Calculated properties

Q: What does DFT-r2SCAN give for Co12Ni12IrAu8 (P-3)?
A: The volume is 12.5 Å³ per atom.

Task: estimate the DFT-r2SCAN result for Hf5Ge2Si3O20 (I4_1/amd).
Answer: volume 11.1 Å³ per atom

Q: What does DFT-r2SCAN give for Ti2MoReRh2C3 (R3m)?
A: The volume is 11.6 Å³ per atom.

Task: estimate the DFT-r2SCAN result for K2Br (P63/mmc).
Answer: volume 49.3 Å³ per atom

Q: What does HSEsol give for NaMg16Zn15Te31F (Cm)?
A: The volume is 30.5 Å³ per atom.

Q: What does r²SCAN+rVV10 give for LiCuAl2Se4 (lithium copper aluminum selenide) (Pc)?
A: The volume is 22.1 Å³ per atom.

Task: estimate the DFT-r2SCAN result for Ca2Sc3HfO8 (calcium scandium hafnium oxide) (Pmn2_1).
Answer: volume 11.9 Å³ per atom

Task: estimate the r²SCAN+rVV10 result for Li2BaTiSe4 (lithium barium titanium selenide) (I-42m).
Answer: volume 25.9 Å³ per atom

Q: What does DFT-r2SCAN give for ScHf3C3N (Pm-3m)?
A: The volume is 12.2 Å³ per atom.

Q: What does DFT-HSE06 give for Ba3In2O6 (barium indium oxide) (I4/mmm)?
A: The volume is 17.3 Å³ per atom.
Measurements on it find a volume of 17.33 Å³/atom (diffraction).

Q: What does DFT-r2SCAN give for Na2Mo2S3 (sodium molybdenum sulfide) (P-1)?
A: The volume is 19.5 Å³ per atom.

Task: estimate the r²SCAN+rVV10 result for Th2CAs (P6_3/mmc).
Answer: volume 23.2 Å³ per atom

Task: estimate the DFT-r2SCAN result for ZnAl2SiP4 (I-42m).
Answer: volume 19.8 Å³ per atom

Task: estimate the DFT-r2SCAN result for Tm6Ta5C11 (thulium tantalum carbide) (C2/m).
Answer: volume 12.9 Å³ per atom

Task: estimate the DFT-r2SCAN result for W2MoN3 (tungsten molybdenum nitride) (P4/mmm).
Answer: volume 11.5 Å³ per atom

Q: What does PBE0 give for calcium ferrite-type CaAl2O4?
A: The volume is 9.4 Å³ per atom.
Measurements on CaAl2O4 (P21/c) find a volume of 12.76 Å³/atom (diffraction).

Task: estimate the DFT-HSE06 result for Zr2SnO5 (zirconium tin oxide) (P2_1/c).
Answer: volume 13.3 Å³ per atom

Q: What does DFT-r2SCAN give for AcAsS (P4mm)?
A: The volume is 26.7 Å³ per atom.

Task: estimate the r²SCAN+rVV10 result for Bi2In13Se21 (bismuth indium selenide) (P-3).
Answer: volume 26.0 Å³ per atom

Task: estimate the DFT-r2SCAN result for KRu2S2 (potassium ruthenium sulfide) (I4/mmm).
Answer: volume 19.4 Å³ per atom

Q: What does DFT-HSE06 give for Cs2SnO3 (cesium tin oxide) (Cmc2_1)?
A: The volume is 25.6 Å³ per atom.

Q: What does r²SCAN+U give for Ca8Cr7VO32 (calcium chromium vanadium oxide) (I222)?
A: The volume is 13.7 Å³ per atom.

Task: estimate the r²SCAN0 result for GdMg11Si12O36 (Pmm2).
Answer: volume 8.2 Å³ per atom

Task: estimate the r²SCAN+U result for β′-MoO3 (P21/c).
Answer: volume 13.4 Å³ per atom
Experimentally, MoO3 (P21/c) has a volume of 13.34 Å³/atom (diffraction).

Task: estimate the DFT-r2SCAN result for intermetallic ScCo7Ga16 (I4/mmm).
Answer: volume 15.6 Å³ per atom

Task: estimate the optB88-vdW result for TaS2 (tantalum sulfide) (P-6c2).
Answer: volume 20.4 Å³ per atom
Measurements on TaS2 (Fmm2) find a volume of 35.06 Å³/atom (diffraction).

Q: What does DFT-r2SCAN give for RbHf6Ti9C12O6 (P-31m)?
A: The volume is 12.9 Å³ per atom.

Task: estimate the r²SCAN+D4 result for PmI3 (promethium iodide) (P6_3/mmc).
Answer: volume 51.6 Å³ per atom

Q: What does r²SCAN+U give for Sr3Fe2MoO9 (strontium iron molybdenum oxide) (C2/m)?
A: The volume is 12.2 Å³ per atom.

Task: estimate the r²SCAN+rVV10 result for Ga2AlSe2S2 (R-3m).
Answer: volume 22.1 Å³ per atom

Task: estimate the r²SCAN+U result for Ra2CePtO6 (radium cerium platinum oxide) (P-3m1).
Answer: volume 16.0 Å³ per atom

Q: What does DFT-HSE06 give for Na2Ca(O2)2 (P2_1/c)?
A: The volume is 12.7 Å³ per atom.